Relaxed structures from a DFT study of AlSb (F-43m) with Si on 3.12% of the Sb sites (5.4×10²⁰ cm⁻³); periodic array of neutral dopants, at the undoped r2SCAN+rVV10 lattice

They can include metastable forms, forms that only their symmetry keeps from distorting, and reference structures, such as a clean host or a free molecule. Many lattices were held, and may come from another functional.

A doped cell (32 Al, 31 Sb and 1 Si atoms), relaxed in r2SCAN on the undoped crystal's lattice:
64
Lattice="12.3163 0 0 0 12.3163 0 0 0 12.3163" pbc="T T T"
Al 3.081 3.062 0
Al 0.004 6.172 0
Al 9.256 9.237 0
Al 6.146 12.313 0.001
Sb 1.526 1.507 1.511
Sb 7.702 1.534 1.538
Sb 4.618 4.617 1.537
Sb 10.784 4.616 1.538
Sb 1.56 7.725 1.511
Sb 7.7 7.7 1.537
Sb 4.592 10.757 1.512
Sb 10.81 10.792 1.511
Al 0.011 3.063 3.068
Al 6.159 3.075 3.078
Al 3.074 6.169 3.068
Al 9.242 6.158 3.078
Al 0.004 9.236 3.065
Al 6.148 9.244 3.068
Al 3.081 12.313 3.065
Al 9.254 12.306 3.068
Sb 4.618 1.534 4.621
Sb 10.783 1.534 4.62
Sb 1.543 4.616 4.621
Sb 7.7 4.617 4.62
Sb 4.618 7.699 4.62
Sb 10.783 7.699 4.62
Sb 1.542 10.775 4.62
Sb 7.702 10.774 4.621
Al 3.074 3.063 6.174
Al 9.242 3.075 6.162
Al 0.012 6.169 6.173
Al 6.159 6.158 6.162
Al 3.08 9.237 6.175
Al 9.255 9.243 6.174
Al 0.004 12.314 6.176
Al 6.148 12.306 6.173
Sb 1.56 1.507 7.73
Sb 7.7 1.534 7.703
Sb 4.618 4.616 7.703
Sb 10.783 4.617 7.702
Sb 1.525 7.726 7.729
Sb 7.701 7.699 7.703
Sb 4.592 10.792 7.729
Sb 10.81 10.758 7.73
Al 0.004 3.062 9.24
Al 6.148 3.063 9.247
Al 3.081 6.172 9.24
Al 9.254 6.169 9.247
Al 6.145 9.236 9.24
Al 9.255 12.313 9.24
Al 0.126 9.358 9.362
Al 2.961 12.191 9.362
Sb 4.592 1.508 10.761
Sb 10.811 1.507 10.795
Sb 1.542 4.617 10.778
Sb 7.702 4.616 10.779
Sb 4.592 7.725 10.795
Sb 10.809 7.726 10.761
Si 1.544 10.773 10.779
Sb 7.7 10.775 10.778
Al 2.961 9.357 12.196
Al 0.126 12.191 12.195
Al 9.255 3.063 12.31
Al 6.148 6.169 12.309
